rSCAN gives a two-dimensional crystal of AlAs (aluminum arsenide) a calculated lowest direct bandgap of 2.665 eV.
r²SCAN gives ScAl$_{2}$N$_{3}$ (scandium aluminum nitride) in P-3m1 a calculated lowest direct bandgap of 2.905 eV.
HSE06@PBE predicts that ordered GeS$_{0.25}$Se$_{0.5}$Te$_{0.25}$ in Pm (shear strain of +2.25% between the [100] and [010] directions) has a calculated lowest direct bandgap of 1.086 eV.
RPBE gives a sheet of As2Se3 a calculated lowest direct bandgap of 0.911 eV.
r2SCANh gives NaHF$_{2}$ in R-3m a calculated lowest direct bandgap of 8.798 eV.
GGA-PBE predicts that HfGeO$_{4}$ in Cmmm (in the HfSiO$_{4}$ lattice) has a calculated lowest direct bandgap of 1.984 eV.
GW (G0W0 from PBE) predicts that BP in F-43m (in the BAs lattice) has a calculated lowest direct bandgap of 4.152 eV. Experimentally, BP (F-43m) has a smallest direct gap of 4.25 eV (film, photo- and electroreflectance).
GGA-PBE predicts that cubic Rb$_{2}$Se (at p = 4 GPa) has a calculated lowest direct bandgap of 2.702 eV.
GGA-PBE gives a sheet of WMoS4 a calculated lowest direct bandgap of 1.714 eV.
mBJ predicts that beta-quartz SiO$_{2}$ has a calculated lowest direct bandgap of 8.383 eV. When SiO2 (P42/mnm) is measured, the optical gap is 8.75 eV (single crystal, 290 K, optical absorption threshold).
HSE06@PBE predicts that ordered BaHf$_{0.5}$Zr$_{0.5}$O$_{3}$ in P4/mmm (under biaxial strain of -1.6% in the (110) plane) has a calculated lowest direct bandgap of 5.289 eV.
HSE predicts that YF$_{3}$ (yttrium fluoride) in R-3c has a calculated lowest direct bandgap of 9.278 eV.
GGA-PBEsol predicts that HfSnO4 in Cmmm (-2.25% biaxial strain in the (001) plane) has a calculated lowest direct bandgap of 2.467 eV.
revTPSS gives ScGaZnO$_{4}$ (scandium gallium zinc oxide) in R3m (in the InGaZnO$_{4}$ lattice) a calculated lowest direct bandgap of 2.118 eV.
HSE06@PBE gives monoclinic HfO$_{2}$ in P2$_{1}$/c (at p = 6 GPa) a calculated lowest direct bandgap of 6.206 eV. Experiment gives HfO2 (monoclinic, P21/c) at ambient pressure a smallest direct gap of 5.61 eV (powder, 300 K, diffuse reflectance).
rev-vdW-DF2 predicts that CsSnBrI$_{2}$ perovskite in P4/mmm has a calculated lowest direct bandgap of 0.493 eV. When CsSnBrI2 (alloy, Pm-3m) is measured, the band gap is 1.41 eV (film, 295 K, diffuse reflectance).